Computed values

B1WC run on CdIn2O4 (space group I41/amd) finished: theoretical width of the largest electronic gap close to E_F = 2.281 eV, theoretical energy separation between the highest filled and lowest empty states = 2.281 eV
PBEsol run on BaV2O6 (space group C2/m), neutral V vacancy, 27-atom cell finished: theoretical width of the largest electronic gap close to E_F = 1.486 eV, theoretical energy separation between the highest filled and lowest empty states = 0.116 eV
optB88-vdW run on ordered W0.75Mo0.25Se0.75Te1.25 (space group Cm), Nb_W (site 2 of 3), substitution level 1/6 finished: theoretical width of the largest electronic gap close to E_F = 0.537 eV, theoretical energy separation between the highest filled and lowest empty states = 0.000 eV
HSE06 run on RuAl2 (space group I4/mmm), Re_Al, substitution level 1/18 finished: theoretical width of the largest electronic gap close to E_F = 0.206 eV, theoretical energy separation between the highest filled and lowest empty states = 0.000 eV; vs lab value: undoped RuAl2 (Fddd): band gap 0.3 eV (polycrystal, 95% dense, Arrhenius fit of resistivity above 500 K)
B1WC run on ordered W0.25Mo0.75Se1.75Te0.25 (space group Pm), V_Se^0 (site 7 of 7), cell size N_atoms = 24 finished: theoretical width of the largest electronic gap close to E_F = 0.905 eV, theoretical energy separation between the highest filled and lowest empty states = 0.905 eV
HSE06 run on BaSnO3 (space group R-3) finished: theoretical width of the largest electronic gap close to E_F = 4.416 eV, theoretical energy separation between the highest filled and lowest empty states = 4.416 eV; vs lab value: BaSnO3 (cubic perovskite, Pm-3m): band gap 2.99 eV (single crystal, 298 K, indirect, melt-grown, undoped, optical absorption)
r2SCAN+SOC run on KNaCuAs (space group P2_1/m), Ag_Cu, substitution level 1/8 finished: theoretical width of the largest electronic gap close to E_F = 0.977 eV, theoretical energy separation between the highest filled and lowest empty states = 0.977 eV
HSE06 run on Ag2CuAsSe4 (space group I-4) finished: theoretical width of the largest electronic gap close to E_F = 0.631 eV, theoretical energy separation between the highest filled and lowest empty states = 0.631 eV
HSE06 run on Co3C2Se2O10 (space group C2/m), Co_Se^0, cell size N_atoms = 34 (remark: doubtful: the cells may be in different spin or electronic states, so their differences needn't come from the stated change) finished: theoretical width of the largest electronic gap close to E_F = 0.858 eV, theoretical energy separation between the highest filled and lowest empty states = 0.858 eV
HSE06 run on K2NiF4-type Ca2SiO4, Zr_Ca, substitution level 1/10 finished: theoretical width of the largest electronic gap close to E_F = 4.337 eV, theoretical energy separation between the highest filled and lowest empty states = 1.499 eV
r2SCAN0 run on Hf2C (space group Fd-3m) finished: theoretical width of the largest electronic gap close to E_F = 0.971 eV, theoretical energy separation between the highest filled and lowest empty states = 0.971 eV
HSE06@PBE run on WO3 (space group P-42_1m), V_W^0, cell size N_atoms = 32 finished: theoretical width of the largest electronic gap close to E_F = 1.835 eV, theoretical energy separation between the highest filled and lowest empty states = 1.506 eV; vs lab value: WO3 (P21/c): band gap 2.8 eV (n-type)
HSE06 run on Sr2GdRuO6 (space group P21/c) (remark: not the ground state) finished: theoretical width of the largest electronic gap close to E_F = 2.244 eV, theoretical energy separation between the highest filled and lowest empty states = 2.244 eV, maximum local spin moment = 6.915 Bohr magnetons
HSE06 run on wurtz-stannite Ag2CdGeS4, Pb_Ge, substitution level 1/4 finished: theoretical width of the largest electronic gap close to E_F = 1.329 eV, theoretical energy separation between the highest filled and lowest empty states = 1.329 eV; vs lab value: undoped Ag2CdGeS4 (Pna21): band gap 2.32 eV (UV/vis/NIR diffuse reflectance)
PBEsol run on CuInSiTe4 (space group I-4), Cd_In, substitution level 1/5 finished: theoretical width of the largest electronic gap close to E_F = 0.873 eV, theoretical energy separation between the highest filled and lowest empty states = 0.000 eV
B1WC run on CsIO3 (space group Pmn21), S substituting for O (5-fold site), 1 in 18 finished: theoretical width of the largest electronic gap close to E_F = 4.182 eV, theoretical energy separation between the highest filled and lowest empty states = 4.182 eV; vs lab value: undoped CsIO3 (R3m): band gap 4.2 eV (powder)
HSE06 run on Cu2Ti3O8 (space group C2/m), V_Ti^0 (site 1 of 2), cell size N_atoms = 26 (remark: not the ground state) finished: theoretical width of the largest electronic gap close to E_F = 1.625 eV, theoretical energy separation between the highest filled and lowest empty states = 0.981 eV, M_tot per cell = 0.000 Bohr magnetons, maximum local spin moment = 0.001 Bohr magnetons
r2SCAN run on tetragonal ZrOS (space group P4/nmm), neutral O vacancy, 24-atom cell finished: theoretical width of the largest electronic gap close to E_F = 1.311 eV, theoretical energy separation between the highest filled and lowest empty states = 1.311 eV
HSE06 run on Rb2NaErF6 (space group Fm-3m) (remark: doubtful) finished: theoretical width of the largest electronic gap close to E_F = 6.469 eV
r2SCAN run on ScTl2SbTe4 (space group P2/m), Hg_Tl (site 1 of 2), substitution level 1/8 finished: theoretical width of the largest electronic gap close to E_F = 0.379 eV, theoretical energy separation between the highest filled and lowest empty states = 0.000 eV
HSE06 run on ordered HgGeP1.5As0.5 (space group C2), S_P (site 2 of 2), substitution level 1/12 finished: theoretical width of the largest electronic gap close to E_F = 0.374 eV, theoretical energy separation between the highest filled and lowest empty states = 0.000 eV
PBEsol run on zinc-blende InP (space group F-43m), Li_In, substitution level 1/16 finished: theoretical width of the largest electronic gap close to E_F = 0.743 eV, theoretical energy separation between the highest filled and lowest empty states = 0.000 eV; vs lab value: undoped InP (sphalerite, F-43m): band gap 1.35 eV (at Γ)
HSE06 run on double perovskite Sr2AlTaO6 (space group Fm-3m), Ag substituting for Al, 1 in 4 finished: theoretical width of the largest electronic gap close to E_F = 3.006 eV, theoretical energy separation between the highest filled and lowest empty states = 0.000 eV
SG4 run on WN2 (space group Fd-3m), vanadium dopant on a W site, doped with 6.25% vanadium finished: theoretical width of the largest electronic gap close to E_F = 0.611 eV, theoretical energy separation between the highest filled and lowest empty states = 0.000 eV
r2SCAN+SOC run on delafossite AgAlO2 (space group R-3m), Rh_Al, substitution level 1/13 finished: theoretical width of the largest electronic gap close to E_F = 1.508 eV, theoretical energy separation between the highest filled and lowest empty states = 1.508 eV; vs lab value: undoped AgAlO2 (3-layer polytype, R-3m): band gap 3.2 eV (powder, diffuse reflectance)
r2SCAN+D3(BJ)-ATM run on ordered In0.375Ga0.625Se0.625S0.375 (space group P3m1), P_Se (site 5 of 5), substitution level 1/15 finished: theoretical width of the largest electronic gap close to E_F = 0.869 eV, theoretical energy separation between the highest filled and lowest empty states = 0.000 eV
r2SCAN run on ordered In0.375Ga0.625N (space group Pm), V_In^0 (site 1 of 3), cell size N_atoms = 32 finished: theoretical width of the largest electronic gap close to E_F = 0.235 eV, theoretical energy separation between the highest filled and lowest empty states = 0.235 eV
r2SCAN+D3(BJ) run on MgSO4 (space group Pmn2_1), Li_Mg, substitution level 1/4 finished: theoretical width of the largest electronic gap close to E_F = 6.715 eV, theoretical energy separation between the highest filled and lowest empty states = 0.000 eV
r2SCAN run on CsCuZrSe3 (space group Cmcm), V_Zr^0, cell size N_atoms = 36 (remark: doubtful: the moment doesn't fit the electron count, so bands are partly filled on this k-mesh) finished: theoretical width of the largest electronic gap close to E_F = 0.537 eV, theoretical energy separation between the highest filled and lowest empty states = 0.000 eV
HSE06 run on In7P6As (space group R3m), Ge_In (site 2 of 7), substitution level 1/21 finished: theoretical width of the largest electronic gap close to E_F = 0.444 eV, theoretical energy separation between the highest filled and lowest empty states = 0.000 eV
HSE06 run on stannite Cu2HgSnSe4, B_Sn, substitution level 1/4 finished: theoretical width of the largest electronic gap close to E_F = 0.489 eV, theoretical energy separation between the highest filled and lowest empty states = 0.000 eV; vs lab value: undoped Cu2HgSnSe4 (stannite, I-42m): band gap 0.17 eV (300 K, direct)
HSE06 run on MoO2Cl2, two-dimensional (2D) nanosheet finished: theoretical width of the largest electronic gap close to E_F = 3.652 eV, theoretical energy separation between the highest filled and lowest empty states = 3.652 eV